How well do first-principles methods describe PdP2O6 (Pmna)?

Volume
- calculated, PBE: 14.52 Å³/atom
- calculated, vdW-DF2: 13.8 Å³/atom
- calculated, r2SCAN+rVV10: 12.97 Å³/atom
- calculated, r2SCANh: 13.6 Å³/atom
- calculated, N12: 14.35 Å³/atom
- calculated, MACE-MPA-0 (machine-learned potential): 15.34 Å³/atom
- calculated, r2SCAN: 13.59 Å³/atom
- calculated, HSE06: 14.23 Å³/atom
- calculated, PBEsol: 13.74 Å³/atom
- experiment: 13.41 Å³/atom (diffraction)